First-principles data

When BaO4Sr (100) in Pmn21 (10.1 Å film) is calculated with HSE06@PBE, the electron affinity is 0.76 eV.
We ran LDA on Pb at the Al position (Pb_Al) in AlIn3P4 in P-42m (under -2.4% of biaxial strain in the (001) plane, 1 in 4) and found that its calculated maximum bandgap in the neighbourhood of the Fermi energy is 0.641 eV and its calculated occupied-unoccupied gap is 0.000 eV. Experimentally, AlIn3P4 (alloy, P63mc) has a band gap of 2.05 eV (nanostructure, 300 K, cathodoluminescence).
We ran GGA-PBEsol on Zr substituting for Hf in hcp Hf in P63/mmc (1 in 36) and found that its lattice parameter a is 3.155 Å, its c lattice constant is 5.000 Å, its average distance from the dopant site to its 12 nearest neighbors is 3.134 Å and its per-atom volume change ΔV/V0 is 0.127 %.
When B at the C position (B_C) in CGeSi2 in P63mc (1 in 8) is calculated with r²SCAN (remark: doubtful: it includes the strain energy of another functional's geometry), the substitution energy is -1.35 eV.
We ran GGA-PBE on Cd3SSe3Zn in R3m and found that its lattice parameter a is 8.511 Å and its c lattice constant is 10.38 Å.
We ran PET-OMat-S (machine-learned potential) on YScAl3N5 in Cm and found that its volume per atom is 10.5 Å^3/atom.
We ran GGA-PBEsol on the (100) surface of RuNiSi2 in P21 (9.1 Å film) and found that its surface energy γ is 2.81 J m-2.
When cubic sodium bismuthide is calculated with HSE (remark: doubtful: the gap is so narrow that the bands may be crossed or inverted), the calculated energy band gap is 0.13 eV. When Na3Bi (P63/mmc) is measured, the band gap is 0.3 eV (film, 2 layers, 5 K, scanning tunnelling spectroscopy).
When a neutral N vacancy (V_N) in epsilon-dititanium nitride in P42/mnm (24-atom cell, N-rich) is calculated with GGA-PBE, the ΔEf is 4.26 eV.
We ran GGA-PBEsol on Ti2GeSi3 in C2 and found that its volume per atom is 14.3 Å^3/atom.
We ran r²SCAN+D3(BJ) on a 2D sheet of silicon diphosphide in Pbam (3 layers) and found that its IP is 5.30 eV.
When CdP4Sb2Zn2 in P-42m is calculated with SevenNet-0 (machine-learned potential), the volume per atom is 24.3 Å^3/atom.
We ran LDA on the (11-20) surface of InBP2 in R3m (7.3 Å film) and found that its electron affinity is 4.69 eV.
We ran LDA on the (110) surface of Cu in Fm-3m (6.3 Å film) (remark: doubtful) and found that its density of states N(E) averaged over approximately EF ± 0.2 eV is 0.296 states/eV per atom.
We ran r²SCAN on GeSb2Se2Te2 (10-11) in R-3m (3.5 Å film) (remark: doubtful) and found that its density of states N(E) averaged over approximately EF ± 0.2 eV is 0.407 states/eV per atom.
We ran PBE+D3(BJ) on Au4BrCl3 in Imm2 and found that its E_f is -0.19 eV per atom.
We ran r²SCAN on GeHg4Se8Ti in C2 and found that its E_f is -0.43 eV per atom.
When BeCd2SSe2 in Imm2 is calculated with GGA-PBEsol (remark: doubtful), the mh* (harmonic average over directions) is 0.281 m0.
We ran LDA on Mn at the Mo position (Mn_Mo) (site 1 of 3) in Al2C4Mo3Ti3 in P3m1 (16.7% Mn) and found that its density of states N(E) averaged over approximately EF ± 0.4 eV is 0.544 states/eV per atom, its net spin magnetic moment per cell is 0.000 Bohr magnetons and its largest local magnetic moment (spin contribution) is 0.001 Bohr magnetons.
We ran GGA-PBE on Al3GePd2Pt2 in P1 and found that its density of states N(E) averaged over approximately EF ± 0.4 eV is 0.229 states/eV per atom.
We ran MACE-MPA-0 (machine-learned potential) on HfIrO8VW in Pmmm and found that its volume per atom is 11.8 Å^3/atom.
When CdZn4S4Se in R3m is calculated with Stillinger-Weber (force field), the lowest zone-centre optic mode frequency (negative when imaginary) is 46.16 1/cm.
When orthorhombic zinc monoarsenide (001) (3.8 Å film) is calculated with HSE06@PBE, the calculated minimum direct band gap is 1.984 eV.
When a neutral S vacancy (V_S) in hexagonal zinc sulfide (36-atom cell, Zn-rich) is calculated with GGA-PBE, the ΔEf is 1.99 eV.